Computed values

[HSE06] GeSi₂N₄ (#122), neutral missing N atom (v(N)), 28-atom supercell: computed largest eigenvalue gap in the neighborhood of the Fermi level = 1.388 eV, computed highest occupied to lowest unoccupied eigenvalue gap = 0.808 eV, total magnetization of the cell = 0.998 μB, highest spin moment of any atom = 0.226 μB
[PBE+D3] InGaZnO₄ (IGZO) (#74), neutral In-on-Ga antisite defect (In(Ga)), 28-atom supercell: computed largest eigenvalue gap in the neighborhood of the Fermi level = 1.793 eV, computed highest occupied to lowest unoccupied eigenvalue gap = 1.793 eV; vs lab value: undoped InGaZnO4 (R-3m): band gap = 3.5 eV (single crystal)
[HSE03] LiCuPO₄ (#2) (remark: doubtful): computed largest eigenvalue gap in the neighborhood of the Fermi level = 2.678 eV
[PBE] KNaSb2O6 (R3): computed largest eigenvalue gap in the neighborhood of the Fermi level = 2.589 eV, computed highest occupied to lowest unoccupied eigenvalue gap = 2.589 eV
[PBE] rock-salt zinc oxide, Cr atom occupying a Zn lattice site (Cr(Zn)), substituted fraction x = 1/16 (remark: doubtful: the moment doesn't fit the electron count, so bands are partly filled on this k-mesh): computed largest eigenvalue gap in the neighborhood of the Fermi level = 0.583 eV, computed highest occupied to lowest unoccupied eigenvalue gap = 0.000 eV; vs lab value: undoped ZnO (phase not stated): band gap = 3.37 eV (bulk literature value)
[PBE] half-Heusler ScNiSb, Co atom occupying a Ni lattice site (Co(Ni)), substituted fraction x = 1/8: computed largest eigenvalue gap in the neighborhood of the Fermi level = 0.270 eV, computed highest occupied to lowest unoccupied eigenvalue gap = 0.000 eV; vs lab value: undoped ScNiSb (F-43m): band gap = 0.38 eV (Arrhenius fit of resistivity)
[HSE06] Li4H8O4Br3Cl (Pm), Ni substituting for Li (site 3 of 3), 12.5% Ni (remark: doubtful): computed largest eigenvalue gap in the neighborhood of the Fermi level = 2.876 eV
[LAK] monoclinic ZrO2 (P21/c): computed largest eigenvalue gap in the neighborhood of the Fermi level = 4.274 eV, computed highest occupied to lowest unoccupied eigenvalue gap = 4.274 eV; vs lab value: band gap = 5.5 eV
[WC] LiSrIn₃P₄ (#215), Cd atom occupying an In lattice site (Cd(In)), dopant: Cd, 16.7%: computed largest eigenvalue gap in the neighborhood of the Fermi level = 0.372 eV, computed highest occupied to lowest unoccupied eigenvalue gap = 0.000 eV
[PBE] Ba₂LaNbO₆ (#12), Cl atom occupying an O lattice site (Cl(O)) (3-fold site), substituted fraction x = 1/18: computed largest eigenvalue gap in the neighborhood of the Fermi level = 3.193 eV, computed highest occupied to lowest unoccupied eigenvalue gap = 0.000 eV
[r2SCAN] Na₂NiO₂ (#71), neutral missing Ni atom (v(Ni)), 35-atom supercell: computed largest eigenvalue gap in the neighborhood of the Fermi level = 1.177 eV, computed highest occupied to lowest unoccupied eigenvalue gap = 0.000 eV
[PBE] LuScSi₂O₇ (#5), P atom occupying an O lattice site (P(O)) (site 3 of 4), substituted fraction x = 1/21: computed largest eigenvalue gap in the neighborhood of the Fermi level = 2.464 eV, computed highest occupied to lowest unoccupied eigenvalue gap = 1.005 eV
[PBE0@PBE] LiYNCl (#160): computed largest eigenvalue gap in the neighborhood of the Fermi level = 5.513 eV, computed highest occupied to lowest unoccupied eigenvalue gap = 5.513 eV
[HSE06+D3(BJ)] Mg2ZnO3 (P-3m1), Cu substituting for Mg (site 3 of 3), 1 in 16: computed largest eigenvalue gap in the neighborhood of the Fermi level = 2.180 eV, computed highest occupied to lowest unoccupied eigenvalue gap = 0.000 eV, total magnetization of the cell = 1 μB, highest spin moment of any atom = 0.625 μB
[rev-vdW-DF2] Na₅AgO₂Te (#123), neutral missing O atom (v(O)), 36-atom supercell: computed largest eigenvalue gap in the neighborhood of the Fermi level = 0.984 eV, computed highest occupied to lowest unoccupied eigenvalue gap = 0.984 eV
[PBE+D3] Ga₂AlP₂As (#156), neutral Al-on-Ga antisite defect (Al(Ga)) (next to 3 As and 1 P), 24-atom supercell: computed largest eigenvalue gap in the neighborhood of the Fermi level = 1.349 eV, computed highest occupied to lowest unoccupied eigenvalue gap = 1.349 eV
[HSE06] SnGe₂O₆ (#15), Bi atom occupying a Sn lattice site (Bi(Sn)), substituted fraction x = 1/4: computed largest eigenvalue gap in the neighborhood of the Fermi level = 2.086 eV, computed highest occupied to lowest unoccupied eigenvalue gap = 1.064 eV, total magnetization of the cell = 1 μB, highest spin moment of any atom = 0.194 μB
[LDA] GaAl4Sb5 (Cm), neutral Al vacancy (site 1 of 4), 30-atom cell (remark: doubtful: the moment doesn't fit the electron count, so bands are partly filled on this k-mesh): computed largest eigenvalue gap in the neighborhood of the Fermi level = 0.699 eV, computed highest occupied to lowest unoccupied eigenvalue gap = 0.000 eV; vs lab value: Al0.8Ga0.2Sb (alloy, F-43m): band gap = 1.49 eV (300 K, cast ingot, p-type 8.6e17 to 2.8e18 cm-3, optical)
[HSE06@PBE] ordered Ge₀.₅Si₂.₅N₄ (#166), neutral Ge-on-Si antisite defect (Ge(Si)) (6-fold site), 28-atom supercell: computed largest eigenvalue gap in the neighborhood of the Fermi level = 3.406 eV, computed highest occupied to lowest unoccupied eigenvalue gap = 3.406 eV
[PBE0@PBE] ZrSn₂S₆, neutral missing Sn atom (v(Sn)) in a sheet, 27-atom supercell: computed largest eigenvalue gap in the neighborhood of the Fermi level = 2.638 eV, computed highest occupied to lowest unoccupied eigenvalue gap = 2.638 eV
[PBE0] Pd3P2S8 (P-3m1): computed largest eigenvalue gap in the neighborhood of the Fermi level = 3.311 eV, computed highest occupied to lowest unoccupied eigenvalue gap = 3.311 eV; vs lab value: band gap = 2.2 eV
[HSE06@PBE] Zn₆S₅Se (#156), Cd atom occupying a Zn lattice site (Cd(Zn)) (site 5 of 6), substituted fraction x = 1/18: computed largest eigenvalue gap in the neighborhood of the Fermi level = 2.710 eV, computed highest occupied to lowest unoccupied eigenvalue gap = 2.710 eV
[PBEsol] LaYTa2O8 (P2): computed largest eigenvalue gap in the neighborhood of the Fermi level = 3.941 eV, computed highest occupied to lowest unoccupied eigenvalue gap = 3.941 eV
[r2SCAN] NiO (nickel(II) oxide) (#166), Sb atom occupying a Ni lattice site (Sb(Ni)), substituted fraction x = 1/14 (remark: doubtful: the moment doesn't fit the electron count, so bands are partly filled on this k-mesh): computed largest eigenvalue gap in the neighborhood of the Fermi level = 1.205 eV, computed highest occupied to lowest unoccupied eigenvalue gap = 0.000 eV; vs lab value: undoped NiO (R-3m): band gap = 4.0 eV (powder, O K-edge x-ray emission and absorption)